DFT results

Task: estimate the DFT-PBEsol result for Cd2Be4SOTe4 (C2).
Answer: lowest zone-center optical phonon frequency (negative if imaginary) -224.1 cm-1

Q: What does SevenNet-0 (machine-learned potential) give for Zr3CN (R32)?
A: The average volume per atom is 15.3 Å³/atom.

Task: estimate the PET-OMAD-S (machine-learned potential) result for CuInTe2 (I-42d).
Answer: average volume per atom 29.7 Å³/atom
When CuInTe2 (I-42d) is measured, the volume is 29.33 Å³/atom (diffraction).

Task: estimate the SevenNet-0 (machine-learned potential) result for Zr2Zn3Ga (Pmm2).
Answer: compression modulus 106 GPa